MACE-MPA-0 (machine-learned potential) run on Ir₃Ru₃ZrHf₂Sc₃ in Imm2, orthorhombic finished: volume = 17 Å³ per atom
GGA-PBEsol run on W₂Mg₃N₆ in I4/mmm, tetragonal finished: volume = 12 Å³ per atom
PET-OMat-S (machine-learned potential) run on Al₃Ga₃In₂As₈ in P3m1, trigonal, -2.4% (101̄0) biaxial strain finished: volume = 24 Å³ per atom
LDA run on S in P3₁21, trigonal (remark: doubtful: it relaxed to a cell whose proportions differ from the given one's by over 8%) finished: volume = 21 Å³ per atom [experiment: S (Fddd): volume = 25.32 Å³/atom (diffraction)]
GGA-PBEsol run on HfZrMo2N4 in R3m finished: volume = 11 Å³ per atom
PET-OMat-S (machine-learned potential) run on U2N3 in P-3m1 finished: volume = 14 Å³ per atom [experiment: volume = 13.82 Å³/atom (diffraction)]
GGA-PBEsol run on MgBe₄Te₅ in I4̄m2, tetragonal finished: volume = 24 Å³ per atom
r²SCAN run on RuMo₂Nb₃ in Cmmm, orthorhombic finished: volume = 16 Å³ per atom
SCAN+rVV10 run on PbH4 in I-43m finished: volume = 17 Å³ per atom
GGA-PBEsol run on Mo₃Ru₅ in P4/mmm, tetragonal finished: volume = 14 Å³ per atom
PET-OMat-S (machine-learned potential) run on SnZnMg in P6₃/mmc, hexagonal finished: volume = 21 Å³ per atom
MACE-MPA-0 (machine-learned potential) run on Al₂HgCu₂S₅ in P1, triclinic, Cm-ordered, unlike-pair fraction 68% finished: volume = 20 Å³ per atom
GGA-PBEsol run on Cr₂Ti₂HfN₅ in R3m, rhombohedral, -1.2% (101̄0) biaxial strain finished: volume = 9 Å³ per atom
r²SCAN run on Bi₄In₂Ba₃ in C2/m, monoclinic finished: volume = 39 Å³ per atom
GGA-PBEsol run on ScAg2O4 in I41/a finished: volume = 11 Å³ per atom
MEAM (force field) run on Ni₇Fe₅ in C2/m, monoclinic finished: volume = 11 Å³ per atom